{"formula": "RbHTe", "sg": "P63mc", "xc": "HSE", "calculated minimum direct energy gap [eV]": 3.31}
{"formula": "HgO9Sr3Ta2", "sg": "No. 164", "xc": "HSE", "calculated minimum direct energy gap [eV]": 4.86}
{"formula": "MgNaSb2Y", "sg": "No. 156", "xc": "HSE", "calculated minimum direct energy gap [eV]": 1.83}
{"formula": "Br6TiZr2", "sg": "No. 8", "xc": "HSE", "calculated minimum direct energy gap [eV]": 1.53}
{"formula": "scheelite-type LuVO4", "sg": "I41/a", "observed": "LuVO4 (I41/amd): band gap = 3.76 eV (optical absorption)", "xc": "HSE", "calculated minimum direct energy gap [eV]": 4.17}
{"formula": "CdH6IrK", "sg": "No. 160", "xc": "HSE", "calculated minimum direct energy gap [eV]": 4.65}
{"formula": "K2GeP2", "sg": "Ibam", "xc": "r²SCAN+rVV10", "calculated minimum direct energy gap [eV]": 1.54}
{"formula": "ScTiNbO6", "sg": "P42nm", "xc": "HSE", "calculated minimum direct energy gap [eV]": 3.73}
{"formula": "Rb6HgSe4", "sg": "P63mc", "xc": "HSE", "calculated minimum direct energy gap [eV]": 2.19, "calculated band-gap energy (incl. SOC) [eV]": 2.11}
{"formula": "β-O5PV", "sg": "No. 62", "xc": "HSE", "calculated minimum direct energy gap [eV]": 3.48, "volumetric mass density [g/cm^3]": 3.05}
{"formula": "CeO6Zr2", "sg": "No. 29", "xc": "HSE", "calculated minimum direct energy gap [eV]": 3.54}
{"formula": "Ba2NH", "sg": "R-3m", "xc": "HSE", "calculated minimum direct energy gap [eV]": 2.25, "volumetric mass density [g/cm^3]": 5.02, "E_compound − E_competing phases [meV/atom]": 6}
{"formula": "GaNbO6Sr2", "sg": "No. 87", "observed": "band gap = 3.8 eV (powder, diffuse reflectance)", "xc": "HSE", "calculated minimum direct energy gap [eV]": 5.06, "volumetric mass density [g/cm^3]": 5.91, "E_compound − E_competing phases [meV/atom]": -9}
{"formula": "MgO4Sc2", "sg": "No. 227", "xc": "HSE", "calculated minimum direct energy gap [eV]": 5.73}
{"formula": "H3ORb3", "sg": "No. 6", "xc": "HSE", "calculated minimum direct energy gap [eV]": 4.45}
{"formula": "AsMgS3", "sg": "No. 12", "xc": "HSE", "calculated minimum direct energy gap [eV]": 3.26}
{"formula": "BiBr6Cs2In", "sg": "No. 148", "xc": "HSE", "calculated minimum direct energy gap [eV]": 1.25}
{"formula": "polar corundum FeGaO3", "observed": "FeGaO3 (rhombohedral, R3c): band gap = 2.26 eV (film, nanostructure, UV-vis absorption)", "xc": "r²SCAN+U", "calculated minimum direct energy gap [eV]": 2.77}
{"formula": "Br2MoO2", "sg": "No. 9", "xc": "r²SCAN+rVV10", "calculated minimum direct energy gap [eV]": 1.53}
{"formula": "C3N6Sc2", "sg": "No. 193", "xc": "r²SCAN", "calculated minimum direct energy gap [eV]": 3.00}
{"formula": "TbAgSe2", "sg": "P212121", "xc": "HSE", "remark": "4f levels left out", "calculated minimum direct energy gap [eV]": 2.00}
{"formula": "In3PTe2", "sg": "No. 160", "xc": "HSE", "calculated minimum direct energy gap [eV]": 1.16}
{"formula": "CoGa3Ge2Ru2", "sg": "No. 2", "xc": "r²SCAN", "calculated minimum direct energy gap [eV]": 0.15}
{"formula": "BF4Rb", "sg": "No. 141", "xc": "HSE", "calculated minimum direct energy gap [eV]": 10.40}
{"formula": "Mg2O6TeZn", "sg": "No. 2", "xc": "PBE0", "calculated minimum direct energy gap [eV]": 5.15, "volumetric mass density [g/cm^3]": 5.02}
{"formula": "delafossite CuGaO2", "sg": "No. 166", "observed": "CuGaO2 (Pna21): band gap = 1.47 eV (powder, diffuse reflectance absorption edge)", "xc": "HSE", "calculated minimum direct energy gap [eV]": 3.82}
{"formula": "F5LuMg", "sg": "No. 19", "xc": "HSE", "calculated minimum direct energy gap [eV]": 9.17}
{"formula": "Ag2CaGeS4", "sg": "No. 23", "xc": "HSE", "calculated minimum direct energy gap [eV]": 1.58}
{"formula": "HfLi2N2", "sg": "No. 164", "xc": "HSE", "calculated minimum direct energy gap [eV]": 3.88, "volumetric mass density [g/cm^3]": 7.43}
{"formula": "N3NaZn4", "sg": "No. 166", "xc": "r²SCANh", "calculated minimum direct energy gap [eV]": 0.52, "volumetric mass density [g/cm^3]": 5.64}
{"formula": "Cl6HfHg2", "sg": "No. 82", "xc": "HSE", "calculated minimum direct energy gap [eV]": 3.02}
{"formula": "BaCaO6Sr4", "sg": "No. 12", "xc": "HSE", "calculated minimum direct energy gap [eV]": 4.43, "volumetric mass density [g/cm^3]": 5.02, "E_compound − E_competing phases [meV/atom]": 33}